formula  space group  system  functional  remark  result  lab value
SrTa2Si2C  P4/mmm  on the lattice of SrMo2Si2C  SOGGA11  -  density of states within about 0.2 eV of the Fermi level 0.410 states/eV per atom  -
AlY2Si2  No. 12  -  AM05  -  volume 19.8 Å³ per atom  AlY2Si2 (Immm): volume 20.17 Å³/atom (diffraction)
NbHfC2  No. 187  -  r²SCAN  -  volume 13.9 Å³ per atom  -
PdNi3V8  No. 12  -  PBEsol  -  density of states within about 0.4 eV of the Fermi level 1.044 states/eV per atom; shear modulus (Hill average) 70.16 GPa; Young's modulus (Hill average) 189.8 GPa; highest zone-centre vibration of the computed cell 322.6 cm⁻¹; energy of mixing from V2Pd and V2Ni in the Fmmm structure 7.077 meV/atom; Poisson's ratio (Hill average) 0.352  -
IrNbSi  No. 216  -  r²SCAN  without LO-TO splitting  top optical phonon 284 cm⁻¹  -
Cu2CdGeS2Se2  Fmm2  -  CAM-B3LYP  -  lowest optical phonon at the zone centre (negative if imaginary) 61.78 cm⁻¹  -
CrCoF6  No. 148  cell parameters taken from CoWF6  HSE06  -  largest spin moment on one atom 2.760 μB  -
HgPbS2  No. 26  cell parameters taken from CdHgS2  evGW@r²SCAN  -  computed band gap 1.51 eV  -